Experiment gives GeSe (Pnma) a volume of 22.91 Å³/atom (diffraction). rev-vdW-DF2 gives rhombohedral germanium(II) selenide (R3m) a volume of 23.1 Å^3/atom.
PBE gives MgSnNb2O8 (Amm2) a volume of 14.2 Å^3/atom.
MACE-MPA-0 (machine-learned potential) gives MnCoPt₆ (R-3m) a volume of 15.4 Å^3/atom.
PBE gives CoCu (R-3m) (under uniaxial strain of +1.5% in the [11-20] direction) a volume of 11.5 Å^3/atom.